compound  symmetry  case  measured  functional  remark  result
RuRhAl$_{2}$  P4/mmm, No. 123  -  -  PET-OMat-S (machine-learned potential)  -  frequency of the lowest Γ-point optical mode (negative values denote imaginary frequencies) 148.0 cm^-1
Zn2SSe  P3m1  +1.5% uniaxial strain along [11-20], other dimensions held  -  Stillinger-Weber (force field)  -  energy difference ΔE with respect to the unstrained lattice 1.736 meV per atom; longitudinal stress in uniaxial tension (+) or compression (−) 1.702 GPa
T1-Mo$_{5}$Si$_{3}$  -  +4.5% biaxial strain in the (110) plane  unstrained Mo5Si3 (I4/mcm): volume = 14.17 Å³/atom (diffraction)  PET-OMat-S (machine-learned potential)  -  atomic volume 15.3 Å3/atom
V$_{2}$S$_{5}$  I4/mmm, No. 139  -  -  LAK  -  DOS within ~0.2 eV of E$_{F}$ 0.599 states/eV per atom
YGaAlN3  C2/m  -  -  PET-OMAD-S (machine-learned potential)  -  formation energy per atom -1.00 eV/atom
ordered Ge$_{0.5}$Sn$_{0.5}$I$_{2}$  -  isolated sheet  -  r²SCAN  -  ionisation energy 6.01 eV
TaNb$_{2}$VO$_{10}$  P$\bar{4}$, No. 81  -3.6% biaxial strain in the (001) plane, other dimensions held  -  GGA-PBEsol  doubtful  hole eff. mass (directional harmonic avg.) 1.704 mₑ
Sr$_{2}$MnO$_{4}$  I4/mmm, No. 139  -  ordered moment = 2.42 μB (K2NiF4 type, for Mn, along c, neutron diffraction)  r2SCAN+rVV10  -  highest spin moment of any atom 2.759 μ_B
rock salt NbC  -  -  volume = 11.16 Å³/atom (diffraction)  MACE-MPA-0 (machine-learned potential)  -  atomic volume 11.4 Å3/atom
RbMg$_{4}$ScAs$_{4}$  P2/m, No. 10  -  -  GGA-PBEsol  -  formation energy per atom -0.67 eV/atom
AlTaO$_{4}$  P$\bar{4}$m2, No. 115  -  AlTaO4 (C2/m): volume = 11.73 Å³/atom (diffraction)  PW91  -  atomic volume 10.1 Å3/atom
ScInN2  P4/mmm  -2% uniaxial strain along [110]  -  GGA-PBEsol  -  avg. transverse strain ε$_{T}$ 0.595 %